Al₂CuAg (space group Cm) was studied in GGA-PBE, where its wavenumber of the lowest-lying optical phonon at the Brillouin zone centre (negative if imaginary) equals 97.44 cm⁻¹.

TiTaN₂ (space group P6̄) was studied in LAK (remark: doubtful: it includes the strain energy of another functional's geometry), where its formation energy per atom equals -1.4 eV/atom.

GaRu₂P (space group P2₁) was studied in GGA-PBEsol, where its cell volume per atom equals 13 A^3/atom.

In the lab, SiO2 (P42/mnm) shows an optical gap of 8.75 eV (single crystal, 290 K, optical absorption threshold). α-quartz silica (space group P3₂21) was studied in PW91, where its calculated lowest direct band-gap energy E_dir equals 6.293 eV.

As measured, unstrained Li2ZrN2 (P-3m1) has a = 3.285, c = 5.461 Å (powder diffraction). Li₂ZrN₂ (lithium zirconium nitride) (space group P3̄m1) (uniaxially strained by -1.5% along [112̄0]) was studied in GGA-PBEsol, where its unit cell dimension a equals 3.254 Å, its lattice parameter c equals 5.443 Å, its ρ equals 4.468 g/cm^3, its mean distance to the closest neighbouring atom equals 2.088 Å, its shortest bond length from Li to its first coordination sphere equals 2.054 Å and its longest Li bond length in the first coordination shell equals 2.270 Å.

Within HSE, a 2D sheet of GeSb₂Te₄ (GST124) (uniaxial strain of +4% parallel to the shortest primitive vector) (remark: doubtful: the step to a band edge, which was taken from another method's bands, may not hold here) is found to have an ionization potential (IP) of 4.8 eV.

Experimentally, unstrained LiNbO3 (R3c) has an optical gap of 3.8 eV (single crystal, approximate, absorption edge at 330 nm). Within GGA-PBE, LiNbO₃ (lithium niobate) (space group C2/m) (uniaxially strained by +0.8% along [100]) is found to have a calculated VBM–CBM gap of 3.7 eV.

CrLi₅Si₂O₈ (space group C2) was studied in PBE+U, where its largest single-site spin moment (m_max) equals 2.910 Bohr magnetons.

Within DFT-LDA, a 2D sheet of WTaS₄ (strained +3% along both in-plane axes) is found to have a density of electronic states g(E) within roughly 0.2 eV on either side of the Fermi level of 0.369 states/eV per atom, a strain energy of 28.54 meV/atom and a mean in-plane stress (σ_xx + σ_yy)/2 (negative in compression) of 4.758 N/m.

Within GGA-PBE, Sn₄SSe₃ (space group Pm) (remark: doubtful: it includes the strain energy of another functional's geometry) is found to have a formation energy per atom of -0.4 eV/atom.

Within PBE+D3(BJ), Cu₂CdSr₂Bi₂O₈ (space group I4/mmm) is found to have a formation energy per atom of -1.4 eV/atom.

Experiment gives Sc2O3 (D5_3, Ia-3) a density of 3.89 g/cm³. Within GGA-PBE, Sc₂O₃ (scandium oxide) (space group C2/m) is found to have a ρ of 3.455 g/cm^3, a mean distance to the closest neighbouring atom of 2.018 Å, a unit cell dimension a of 13.17 Å, a lattice constant b of 3.289 Å, a lattice parameter c of 6.329 Å and an angle β between the conventional lattice vectors a and c of 104.7 deg.

AlAuSSe (space group Cc) was studied in r²SCAN, where its ρ equals 6.017 g/cm^3, its mean distance to the closest neighbouring atom equals 2.323 Å, its unit cell dimension a equals 8.729 Å, its lattice constant b equals 9.050 Å, its lattice parameter c equals 6.390 Å and its angle β between the conventional lattice vectors a and c equals 132.9 deg.

Within DFT-LDA, V₂SeS (space group Imm2) is found to have a cell volume per atom of 14 A^3/atom.

Within GGA-PBE, Al₃CuNiPt (space group P3m1) (remark: doubtful: it includes the strain energy of another functional's geometry) is found to have a formation energy per atom of -0.6 eV/atom.

In experiments on unstrained FePd3 (Cu3Au type, Pm-3m), the ordered moment is 2.73 μB (for Fe, 300 K, neutron diffraction and magnetization). Within GGA-PBE, L12 FePd₃ (-1.2% isotropic strain within the (001) plane) is found to have a density of electronic states g(E) within roughly 0.2 eV on either side of the Fermi level of 0.853 states/eV per atom, an average band velocity magnitude at E_F of 3.104 10⁵ m/s, a spin polarization ratio near the Fermi energy of -47.13 % and a largest single-site spin moment (m_max) of 3.293 Bohr magnetons.